Computed values

PbCdMnF6 (P-31c) / r2SCAN+U / average volume per atom 16.1 Å3/atom
tetragonal Zn4MoHf5 (P4/mmm, #123) / r2SCAN / average volume per atom 17.9 Å3/atom
monoclinic Al2MnI2Cl6 (C2/m, #12) / r2SCAN+U+rVV10 / average volume per atom 31.4 Å3/atom
monoclinic IrZn2K3O6 (C2/m, #12) / r2SCAN / average volume per atom 12.8 Å3/atom
TlTiVF6 (C2/c) / r2SCAN+U / average volume per atom 17.3 Å3/atom
monoclinic C16H14BN6Tl (P21, #4) / r2SCAN+rVV10 / average volume per atom 10.3 Å3/atom
LiLuIn2F6 (Fm-3m) / r2SCAN / average volume per atom 15.1 Å3/atom
GdCrO3 (Pnma) / r2SCAN+U / average volume per atom 11.2 Å3/atom; vs observed: volume = 11.13 Å³/atom (diffraction)
AgAsSeO6 (P312) / r2SCAN / average volume per atom 12.0 Å3/atom
triclinic Ag4Cl5 (P-1, #2) / r2SCAN+rVV10 / average volume per atom 21.6 Å3/atom
orthorhombic Ir4Sr3Si4 (Immm, #71) / r2SCAN / average volume per atom 19.8 Å3/atom
tetragonal InHf2 (I4/mmm, #139) / r2SCAN / average volume per atom 21.9 Å3/atom
monoclinic Sn3TaTi6 (P21/m, #11) / r2SCAN / average volume per atom 18.3 Å3/atom
tetragonal GaInSr6 (I4/mmm, #139) / r2SCAN / average volume per atom 43.5 Å3/atom
LiEuCu2F8 (I422) / r2SCAN / average volume per atom 12.0 Å3/atom
tetragonal SnBeCu2Te4 (I-4, #82) / r2SCAN+rVV10 / average volume per atom 26.6 Å3/atom
monoclinic RuPbCsBr6 (C2, #5) / r2SCAN+rVV10 / average volume per atom 35.7 Å3/atom
orthorhombic Sc6C2O (Pnnm, #58) / r2SCAN / average volume per atom 16.4 Å3/atom
orthorhombic Ru2I5Br (Amm2, #38) / r2SCAN+rVV10 / average volume per atom 32.0 Å3/atom
monoclinic InPt2Ca8 (C2/m, #12) / r2SCAN / average volume per atom 30.9 Å3/atom
orthorhombic ZnHfSi (Pnma, #62) / r2SCAN / average volume per atom 15.8 Å3/atom
monoclinic Cu3SrGe2 (C2/m, #12) / r2SCAN / average volume per atom 17.7 Å3/atom
Hf2SiAsTe2 (P-4m2) / r2SCAN+rVV10 / average volume per atom 22.9 Å3/atom
tetragonal MnCrNbTa (P4mm, #99) / r2SCAN / average volume per atom 14.5 Å3/atom